DFT results

r2SCAN+U gives nickel manganese oxide (NiMnO3) (P-31c, #163) a net magnetic moment of 0.00 μB/atom. Experimentally, NiMnO3 (R-3) has a saturation moment per atom of 0.152 μB (0 K).
r²SCAN predicts that LaCo2Al3 intermetallic (Cmcm, #63) has a largest atomic moment of 1.26 μB, a magnetisation of 0.00 T, a size of the spin polarisation at Fermi level of 0.0 % and a lead of parallel spins over the best other order of -21 meV per magnetic atom.
r²SCAN gives CaPtSn intermetallic (Pnma, #62) a computed band gap of 0.00 eV.
HSE predicts that PdSiS3 (C2/m) has a computed least direct gap of 2.61 eV.
r²SCAN gives Hf2Zr intermetallic (P-62m, #189) a volume of 22.7 Å³/atom.
GGA-PBE gives NaHg2 (P6/mmm) a volume of 25.8 Å³/atom. As measured, it has a volume of 23.58 Å³/atom (diffraction).
r2SCAN+U predicts that CoFe2GeO6 (R3, #146) has a net magnetic moment of 0.70 μB/atom.
GGA-PBE gives AuIrF7 (C2/c) a net magnetic moment of 0.00 μB/atom.